Formula	Space group	lab value	Theory	Result
Ni4O3(OH)2	P-3m1	-	the RPA on the spins' coupling (on r²SCAN+U's orbitals)	FM stabilisation energy in the random-phase approximation (RPA) -82 meV per magnetic atom
GdIrO3	R-3	-	r2SCAN	volume 12.9 A^3/atom
Zn2AuSbO6	Ibca	-	r²SCAN+rVV10	ΔE_f -1.26 eV per atom
BeWMoN4	R3m	-	r2SCAN	volumetric mass density 8.95 g/cm³; formation energy ΔE_cp relative to the most competing phases 64 meV atom⁻¹; atomisation energy per atom 5.88 eV per atom
SrGaS3	Pbca	-	r²SCAN+rVV10	volume 23.1 A^3/atom
Cu4Ti3O8	P2/m	-	r2SCAN	mean Li half-cell voltage on discharge to 0.05 V 0.97 V; Li storage capacity down to 0.05 V 816 mAh/g; ΔV/V (Li half-cell, discharged to 0.05 V) 59 %
Sc2MoN4	Pmma	-	r2SCAN	magnetic moment 0.00 μB/atom
YSbO4	P2/c	-	HSE06	calculated direct band gap 4.43 eV; calculated E_gap with SO coupling 4.40 eV
HfRu2Se6	P3m1	-	r²SCAN+rVV10	volume 21.8 A^3/atom
N2S3Cl	C2/m	N2S3Cl (Pbca): volume = 19.44 Å³/atom (diffraction)	r²SCAN+rVV10	volume 18.7 A^3/atom
MnZr3N5	P2_1/c	-	r2SCAN	volume 12.9 A^3/atom
ordered Hg0.5Cd0.5Ge0.5Si0.5P2	I-4	-	r²SCAN+rVV10	volumetric mass density 5.18 g/cm³; formation energy ΔE_cp relative to the most competing phases 7 meV atom⁻¹; atomisation energy per atom 3.28 eV per atom
Pd5As3	P2_1/m	-	r²SCAN+rVV10	magnetic moment 0.00 μB/atom
Mn2SiN3	Cmc21	-	r2SCAN	calculated band-gap energy 0.00 eV
Mn5PtAs2	P4/nmm	-	r²SCAN+rVV10	ΔE_f -0.46 eV per atom
Y2UFe6Ru3B6	R-3m	-	r2SCAN	shear modulus G 94 GPa; Young modulus 233 GPa